With DFT (PBE), we obtain for Cu(0 0 1) surface (7.1 Å thick film) a density of states within about 0.2 eV of the Fermi energy of 0.320 states/eV per atom.

With r²SCAN+SOC, we obtain for trigonal Ti3Ta3Ru4Cu2 (P-3m1, No. 164) a density of states within about 0.4 eV of the Fermi energy of 0.513 states/eV per atom.

Calculations on orthorhombic WCrSi4(1 0 0) surface (Cmmm, No. 65) (8.9 Å thick film) with DFT-LDA (remark: doubtful) yield a vacuum work function of 4.57 eV.

Calculations on tetragonal SrRuO3 (I4/mcm, No. 140) with DFT (r2SCAN) yield a net magnetization of 0.40 μB per atom. When SrRuO3 (Pnma) is measured, the net moment is 0.324 μB/atom (roughly, extrapolated to 0 K, by SQUID magnetometry, on a single crystal).

Calculations on rhombohedral ordered AgCl0.5Br0.5(11-20) surface (R-3m, No. 166) (3.9 Å thick film) with HSE06@PBE yield a computed bandgap energy of 2.95 eV.

With GFN1-xTB (tight binding), we obtain for Ge (Ia-3) a density of states within about 0.4 eV of the Fermi energy of 0.205 states/eV per atom.

Calculations on the (100) surface of tetragonal SrTiO3 (I4/mcm) (11.1 Å film) with r²SCAN+D3(BJ)-ATM yield an electron affinity (EA) of 3.61 eV. As measured, SrTiO3 (Pm-3m) has an electron affinity of 3.9 eV.

With MACE-MPA-0 (machine-learned potential), we obtain for monoclinic MgBe3O4 (Cm, No. 8) (remark: without LO-TO splitting) a top zone-centre optical mode of 829 cm⁻¹.

With DFT (r2SCAN), we obtain for a neutral vacant aluminum site (next to 8 Al, 2 Nb and 2 W) in tetragonal NbWAl6 (P4/mmm, No. 123) (pure-element reservoirs, 32-atom supercell) a ΔE_f of 1.15 eV.

Calculations on trigonal ordered In0.5Ga0.5O (P3m1, No. 156) with PBE+D3(BJ) (remark: doubtful) yield a density of states within about 0.2 eV of the Fermi energy of 0.117 states/eV per atom.

With DFT-LDA, we obtain for monoclinic ordered Zr0.5Ti0.5Se2 (P2/m, No. 10) a density of states within about 0.2 eV of the Fermi energy of 0.231 states/eV per atom.

With PET-OMat-S (machine-learned potential), we obtain for rhombohedral ZnSiPAs (R3m, No. 160) (remark: without LO-TO splitting) a top zone-centre optical mode of 509 cm⁻¹.

Calculations on neutral antisite gold on the sodium sublattice (next to 4 Na and 4 Sn) in cubic Na2AuSn (F-43m, No. 216) (32 atoms per supercell) with DFT (PBEsol) yield an average outward relaxation of the first-neighbor shell around the defect of -0.133 Å and a max. displacement of host atoms of 0.268 Å.

Calculations on bismuth on the silicon site (site 2 of 4) in monoclinic Ti2PtNiSi4 (Pm, No. 6) (25% Bi doping) with DFT (PBE) yield a density of states within about 0.4 eV of the Fermi energy of 0.692 states/eV per atom.

With DFT (r2SCAN), we obtain for W4NbMoC6 (Cm) a mean atomic volume of 10.6 Å^3/atom.

Calculations on neutral antisite niobium on the aluminum sublattice (next to 8 Al, 3 Nb and 1 Ta) in monoclinic ordered Ta0.5Nb0.5Al3 (C2/m, No. 12) (pure-element reservoirs, 24-atom supercell) with PET-OMAD-S (machine-learned potential) yield a ΔE_f of 1.30 eV.

With MACE-MPA-0 (machine-learned potential), we obtain for neutral antisite gallium on the phosphorus sublattice (site 3 of 6) in trigonal Ga5BP6 (P3m1, No. 156) (pure-element reservoirs, 36-atom supercell) a ΔE_f of 1.65 eV.

With DFT (r2SCAN), we obtain for orthorhombic Al4PAs2Sb (Cmmm, No. 65) a density of states within about 0.4 eV of the Fermi energy of 0.315 states/eV per atom.

Calculations on a sheet of W4Se7S (R3m) (2 layers) with DFT-LDA (remark: doubtful) yield an ionization energy of 5.15 eV.

Calculations on monoclinic ordered NbAs0.5P0.5 (Cm, No. 8) with DFT (PBE) (remark: doubtful) yield a modulus of rigidity (Hill average) of 89.89 GPa, a Young's modulus (Voigt–Reuss–Hill average) of 230.1 GPa, a VRH Poisson's ratio of 0.280, a v_L (polycrystal) of 6.395 km s⁻¹, an isotropic aggregate V_S of 3.535 km s⁻¹ and a θ_D from the mean sound velocity of 457.5 K.

Calculations on orthorhombic ordered Zr0.5Ti0.5Si2(1 1 0) surface (F222, No. 22) (8.5 Å thick film) with DFT (r2SCAN) (remark: doubtful: it includes the strain energy of another functional's geometry) yield a surface formation energy of 2.06 J/m2.

Calculations on tetragonal KLaHf2O6 (I-42m, No. 121) with DFT (PBEsol) yield a mean atomic volume of 13.5 Å^3/atom.

With DFT (PBE), we obtain for monoclinic Ga3Al2P3As2 (Cm, No. 8) an a-axis lattice constant of 13.12 Å, a b-axis lattice constant of 3.958 Å and a unit-cell parameter c of 9.697 Å.

With DFT (PBEsol), we obtain for rhombohedral ordered Sn0.5Ge0.25Si0.25(11-20) surface (R3m, No. 160) (hydrogen-terminated film, 4.3 Å thick) an ionization energy of 4.91 eV.